Ce(HCO2)3 (R3m, #160); r²SCAN+U; energy above hull 121 meV/atom; density 3.36 g/cm³
Ag2SiSe3 (P21/c, #14); r²SCAN+SOC; r2SCAN gap with the coupling 1.13 eV
Sc8RuGa2 (C2/m, #12); r²SCAN; magnetisation 0.15 T; spin polarisation at Fermi level 43 %
TiVRu (P3m1, #156); r²SCAN; states at the Fermi level 0.74 per eV per atom
Li3NbO4 (C2/m, #12); r²SCAN; shear modulus 42.8 GPa; Young's modulus 112 GPa; Poisson ratio 0.31; density 3.97 g/cm³; hydrostatic bulk modulus 93.5 GPa; universal anisotropy index 28
C30H32Cl2Cu2N6O2S2 (C2/m, #12); r²SCAN+rVV10 shifted to the HSE06 gap; refractive index at long wavelengths 1.91; electronic permittivity 3.63; refractive index at 589 nm 2.05; birefringence at long wavelengths 0.392; birefringence at 589 nm 0.601; onset of direct absorption at 1 per μm 2.60 eV
AgAuTa2S4 (P-3m1, #164); r²SCAN; formation energy -0.9 eV/atom
ordered In0.5GaAl0.5Se3 (C2/c, #15); r²SCAN+rVV10; electrons per atom (filled shells, In 5s) 1.0; band centre from the valence band top (filled shells, In 5s) -6.26 eV; electrons per atom (filled shells, In 5p) 1.6; electrons per atom (filled shells, Ga 4s) 1.0; band centre from the valence band top (filled shells, Ga 4s) -7.58 eV; electrons per atom (filled shells, Ga 4p) 1.7
Ba2Se (P-3m1, #164); r²SCAN+rVV10; interband ε2 (3 eV) 2.3; interband ε2 (5 eV) 4.6
EuPd2 (Fd-3m, #227); r²SCAN; site moments (Eu) 6.87 μB; site moments (Pd) -0.05 μB; vs expt.: ordered moment 7 μB (single crystal, for Eu, magnetization)
HfCuAl (Imma, #74); r²SCAN; states at the Fermi level per eV per atom of its element (Hf 5d) 0.96; states at the Fermi level per eV per atom of its element (Cu 3d) 0.15; states at the Fermi level per eV per atom of its element (Al 3p) 0.29
YAlSi2 (P-3m1, #164); r²SCAN; formation energy -0.5 eV/atom
Bi6TiV2O16 (C2, #5); r²SCAN; field gradient Vzz (Ti) -7.65 ×10²¹ V/m²; field gradient's asymmetry (Ti) 0.13; quadrupole coupling size (Ti) 45.7 MHz; highest NQR line (Ti) 9.77 MHz; field gradient Vzz (V) -3.59 ×10²¹ V/m²; field gradient's asymmetry (V) 0.88
Co2AuS4 (Fd-3m, #227); r²SCAN; field gradient's asymmetry (S) 0.00; quadrupole coupling size (S) 7.04 MHz; highest NQR line (S) 3.52 MHz
CoNiGa2 (P4/mmm, #123); r²SCAN; nearest neighbours (Co–Ga) 2.49 Å; nearest neighbours (Ni–Ga) 2.49 Å
Ti2CrPt9 (P4/mmm); r²SCAN; magnetisation 0.22 T; spin polarisation at Fermi level 33 %
Rb2Cu2ThS4 (C2/m); r²SCAN shifted to the HSE06 gap; calculated onset above band gap 0.41 eV; onset of direct absorption at 10 per μm 3.54 eV; direct absorption at 589 nm 0.25 per μm; efficiency of an ideal solar cell 0.5 μm thick by direct absorption 12.0 %
YMgIn2 (P4/mmm, #123); r²SCAN; electrons per atom (filled shells, Y 4d) 2.5; band centre from the Fermi level (filled shells, Y 4d) -1.81 eV; electrons per atom (filled shells, In 5s) 1.2; band centre from the Fermi level (filled shells, In 5s) -5.63 eV; electrons per atom (filled shells, In 5p) 2.4; band centre from the Fermi level (filled shells, In 5p) -2.46 eV
Ag6AlF8 (P-3m1, #164); r²SCAN; field gradient Vzz (Ag) 6.51 ×10²¹ V/m²; field gradient's asymmetry (Ag) 0.67; field gradient Vzz (Al) 0.03 ×10²¹ V/m²
La6InBi2Te3 (C2/m, #12); r²SCAN+rVV10; bulk modulus 54 GPa
La4Sb3Se (P2/c, #13); r²SCAN+rVV10; mean Bader charge (La) 1.59 e; mean Bader charge (Sb) -1.65 e; mean Bader charge (Se) -1.42 e
KOs(PO4)2 (R-3, #148); r²SCAN; electrons per atom (filled shells, K 3p) 6.0; band centre from the valence band top (filled shells, K 3p) -11.59 eV; electrons per atom (filled shells, Os 5d) 5.3; band centre from the valence band top (filled shells, Os 5d) -4.60 eV; electrons per atom (filled shells, P 3p) 1.1; band centre from the valence band top (filled shells, P 3p) -6.01 eV
Ru(HF2)F4 (P-1, #2); r²SCAN+rVV10; volume 12 Å³/atom
Ca3Pd8Zn (R3m, #160); r²SCAN; resistivity times mean free path along worst axis 17.2 ×10⁻¹⁶ Ω m²